ordered SnS$_{0.75}$Se$_{0.25}$ (space group P4/mmm); GGA-PBEsol; Voigt–Reuss–Hill shear modulus 32.77 GPa; Young's modulus (Voigt–Reuss–Hill average) 83.23 GPa; C11 103.2 GPa; C12 67.09 GPa; C13 13.06 GPa; C33 150.1 GPa
MgInNO (space group Pmc2$_{1}$); GGA-PBEsol; Voigt–Reuss–Hill shear modulus 43.45 GPa; Young's modulus (Voigt–Reuss–Hill average) 116.2 GPa; Poisson's ratio (Voigt–Reuss–Hill average) 0.337; longitudinal sound velocity v$_{l}$ (polycrystalline) 5.928 km/s; transverse acoustic velocity v$_{T}$ in polycrystalline form 2.937 km/s
MgCd$_{2}$As$_{2}$ (space group P-3m1); MACE-MPA-0 (machine-learned potential); Voigt–Reuss–Hill shear modulus 10.37 GPa; Young's modulus (Voigt–Reuss–Hill average) 28.97 GPa; C11 73.29 GPa; C12 47.38 GPa; C13 26.88 GPa; C33 75.04 GPa
AlB5N6 (space group R3); PET-OMAD-S (machine-learned potential); Voigt–Reuss–Hill shear modulus 254.2 GPa; Young's modulus (Voigt–Reuss–Hill average) 603.8 GPa; C11 690.0 GPa; C12 184.7 GPa; C13 118.1 GPa; C33 679.5 GPa
Ta2V2GeSi (space group P4mm); SevenNet-0 (machine-learned potential) (remark: doubtful: the cell is unstable against strain in DFT); Voigt–Reuss–Hill shear modulus 28.40 GPa; Young's modulus (Voigt–Reuss–Hill average) 80.87 GPa; C11 172.7 GPa; C12 170.0 GPa; C13 166.1 GPa; C33 305.6 GPa
RuCu$_{2}$ (space group Immm); MACE-MPA-0 (machine-learned potential); Voigt–Reuss–Hill shear modulus 56.99 GPa; Young's modulus (Voigt–Reuss–Hill average) 155.7 GPa; Poisson's ratio (Voigt–Reuss–Hill average) 0.366; longitudinal sound velocity v$_{l}$ (polycrystalline) 5.207 km/s; transverse acoustic velocity v$_{T}$ in polycrystalline form 2.394 km/s; θ$_{D}$ from the mean sound velocity 344.2 K
Lu$_{5}$In (space group P4/mmm); SevenNet-0 (machine-learned potential); Voigt–Reuss–Hill shear modulus 6.97 GPa; Young's modulus (Voigt–Reuss–Hill average) 20.07 GPa; C11 66.39 GPa; C12 58.13 GPa; C13 49.84 GPa; C33 55.37 GPa
HfZr$_{3}$N (space group Pm-3m); PET-OMAD-S (machine-learned potential); Voigt–Reuss–Hill shear modulus 54.32 GPa; Young's modulus (Voigt–Reuss–Hill average) 143.4 GPa; C11 186.8 GPa; C12 105.9 GPa; C44 66.16 GPa; Poisson's ratio (Voigt–Reuss–Hill average) 0.320
WMoNiAl (space group F-43m); PET-OMat-S (machine-learned potential); Voigt–Reuss–Hill shear modulus 60.11 GPa; Young's modulus (Voigt–Reuss–Hill average) 164.0 GPa; C11 243.0 GPa; C12 181.0 GPa; C44 93.50 GPa; Poisson's ratio (Voigt–Reuss–Hill average) 0.364
Au$_{2}$AgZn (space group P4/mmm); PET-OMAD-S (machine-learned potential); Voigt–Reuss–Hill shear modulus 26.08 GPa; Young's modulus (Voigt–Reuss–Hill average) 73.41 GPa; C11 150.3 GPa; C12 120.3 GPa; C13 124.9 GPa; C33 149.1 GPa
CdSe (space group Cmc2$_{1}$); PET-OMAD-S (machine-learned potential); Voigt–Reuss–Hill shear modulus 14.21 GPa; Young's modulus (Voigt–Reuss–Hill average) 39.01 GPa; Poisson's ratio (Voigt–Reuss–Hill average) 0.373; longitudinal sound velocity v$_{l}$ (polycrystalline) 3.528 km/s; transverse acoustic velocity v$_{T}$ in polycrystalline form 1.587 km/s; θ$_{D}$ from the mean sound velocity 175.1 K; vs expt.: CdSe (P63mc): shear modulus 15 GPa (polycrystal, 298 K), Young's modulus 50 GPa, Poisson's ratio 0.37, longitudinal speed of sound 3.68 km/s (polycrystal, 295 K, ultrasonic pulse-echo), transverse speed of sound 1.622 km/s (polycrystal, 295 K, ultrasonic pulse-echo), Debye temperature 181 K
PbCrF6 (space group R-3); r²SCAN; Voigt–Reuss–Hill shear modulus 8.64 GPa; Young's modulus (Voigt–Reuss–Hill average) 22.23 GPa; C11 27.79 GPa; C12 7.84 GPa; C13 12.54 GPa; C33 39.11 GPa